First-principles data

Q: What does G0W0 with spin-orbit coupling give for orthorhombic ZnSiN2 (space group Pna21)?
A: The theoretical band gap E_g is 5.23 eV.

Q: What does r2SCAN+rVV10 give for tetragonal Y₅InSe₄ (space group I4/m)?
A: The transport spin polarisation P_t (negative for minority spin) is 0.00 %, the root-mean-square Fermi speed ⟨v_F²⟩^(1/2) is 6.27 10⁵ m/s, the minimum plasma energy ħω_p over all directions is 3.40 eV, the ρλ figure of merit is 23.9 10⁻¹⁶ Ω m², the resistivity–mean free path product along the most favorable axis is 19.5 10⁻¹⁶ Ω m² and the resistivity × electron MFP, worst axis is 26.8 10⁻¹⁶ Ω m².

Task: estimate the DD-r2SCANH with spin-orbit coupling result for orthorhombic Mg₂CdZn₂S₅ (space group Cmc2₁).
Answer: theoretical band gap E_g 4.24 eV

Task: estimate the r2SCAN+rVV10 result for a triclinic AuSe₄S₂Br₂(1̄12) slab (space group P1̄).
Answer: E_vac − E_F 5.23 eV

Task: estimate the AMSET without the carriers' screening of phonons (r2SCAN's bands fitted to HSE06's, with spin-orbit coupling) result for CdI2-type GeI2 (space group P-3m1).
Answer: AMSET-calculated hole mobility μ_h at 600 K 3 cm²/Vs, (S²σ)_max for hole doping (AMSET, T = 600 K) 7.4 μW/(cm K²), Seebeck coefficient calculated with AMSET at 600 K and a hole concentration of 10¹⁹ cm⁻³ 498 μV K⁻¹, figure of merit zT at 600 K and optimal hole doping, using an assumed value of κ_l 0.35, AMSET hole mobility along the second-best axis at 600 K 3 cm²/Vs and Fröhlich scattering rate for holes in the pristine material at 600 K 526.1 per ps

Task: estimate the Boltzmann equation in the hybrid HSE06 result for orthorhombic Zn₃Hf₂O₇ (space group Cmc2₁) (temperature: 300).
Answer: average κ_L at 300 K (HSE06, BTE) 3.52 W/m·K, HSE06 Boltzmann-transport lattice thermal conductivity κ_l along the poorest-conducting direction at 300 K 3.36 W/m·K, anisotropy factor κ_lat(max)/κ_lat(min) at T = 300 K from the BTE with the HSE06 hybrid functional 1.08, phonon ⟨Γ/ω⟩ at 300 K (HSE06, BTE) 3.04 % and relative weight of the Wigner coherence term in κ_lat at 300 K (BTE with the HSE06 hybrid functional) 16.50 %

Task: estimate the r²SCAN result for orthorhombic Tm₃Cu₄Ge₄ (space group Immm).
Answer: cell volume per atom 16.9 A^3/atom
In the lab, Tm3Cu4Ge4 (Immm) shows a volume of 17.05 Å³/atom (diffraction).

Task: estimate the r2SCAN, with HSE06's ε∞ result for rhombohedral Mn₂GaPaO₆ (space group R3).
Answer: maximum zone-center phonon frequency with LO-TO splitting 655 cm⁻¹

Q: What does r2SCAN, from the optical spectrum give for tetragonal PrNdSb (space group I4/mmm)?
A: The plasma frequency of the conduction electrons is 2.93 eV.

Q: What does HSEsol give for orthorhombic Rb₂CuTaS₄ (space group Fddd)?
A: The optical dielectric constant is 3.82, the lowest optical phonon frequency ω_opt(Γ) is 22 cm⁻¹ and the maximum zone-center phonon frequency with LO-TO splitting is 449 cm⁻¹.

Q: What does Boltzmann equation in r2SCAN give for trigonal SrSnTeO₆ (space group P312)?
A: The off-diagonal fraction κ_OD/κ_L at 300 K (BTE, r2SCAN) is 1.59 %, the κ_ph anisotropy ratio (max/min, 300 K, r2SCAN-BTE) is 2.28, the lattice thermal conductivity along the least conductive direction at 300 K (BTE, r2SCAN) is 4.36 W/m·K, the r2SCAN Boltzmann-equation mean phonon linewidth relative to frequency at 300 K is 1.05 % and the r2SCAN direction-averaged lattice thermal conductivity κ_L at 300 K is 8.09 W/m·K.

Q: What does r²SCAN give for tetragonal KLiTe (space group P4/nmm)?
A: The highest directional κ_L at 300 K (r2SCAN+vdW) is 2.82 W/m·K.